Calculated properties

r²SCAN predicts that tetragonal PdCuIn4 (P4/mmm, No. 123) has a calculated bandgap energy of 0.00 eV.
optB86b-vdW gives monoclinic HPbSI (C2/m, No. 12) a calculated bandgap energy of 1.85 eV.
HSE predicts that tetragonal Ag2Cu2TiSe4 (I-42m, No. 121) (on the lattice of Ag2Cu2TiS4) has a calculated bandgap energy of 2.13 eV.
LC-ωPBE gives orthorhombic BaSr2CdTe4 (Cmmm, No. 65) a calculated bandgap energy of 6.24 eV.
HSEsol gives rhombohedral TiSiC2 (R3m, No. 160) (at 12 GPa) a calculated bandgap energy of 2.07 eV.
HSE12s+SOC gives Y4AgCd (P4/mmm) a calculated bandgap energy of 0.00 eV.
r2SCAN+D4+SOC predicts that monoclinic BiInS3 (P21/m, No. 11) (+1.6% biaxial strain in the (010) plane) has a calculated bandgap energy of 1.01 eV. When BiInS3 (Pnma) is measured, the band gap is 1.3 eV (film, 500 nm, optical absorption).
HSE12s predicts that hexagonal Mo4InC2As (P-6m2, No. 187) has a calculated bandgap energy of 0.00 eV.
DD-RSH-CAM predicts that tetragonal Be2SnGeP4 (I-4, No. 82) (-1% biaxial strain in the (001) plane) has a calculated bandgap energy of 1.60 eV.
HSE gives CaPdPtGe2 (I-4m2) a calculated bandgap energy of 0.00 eV.
HSE gives monoclinic ScAu4 (C2/m, No. 12) a calculated bandgap energy of 0.00 eV.
GGA-PBEsol gives orthorhombic ScRhZnAu (Pmmm, No. 47) a calculated bandgap energy of 0.00 eV.
rSCAN gives triclinic CsSiSe3 (P-1, No. 2) a calculated bandgap energy of 1.78 eV.
r2SCAN+rVV10 predicts that triclinic SAt (P-1, No. 2) (on the lattice of SeAt) has a calculated bandgap energy of 0.77 eV.
HSE gives trigonal InGa3P3Sb (P3m1, No. 156) (+1.6% biaxial strain in the (11-20) plane, other dimensions held) a calculated bandgap energy of 0.25 eV.
r²SCAN predicts that tetragonal SnSe2 (I-42d, No. 122) (-1.5% uniaxial strain along [110]) has a calculated bandgap energy of 1.66 eV. As measured, unstrained SnSe2 (P-3m1) has a band gap of 1.0 eV.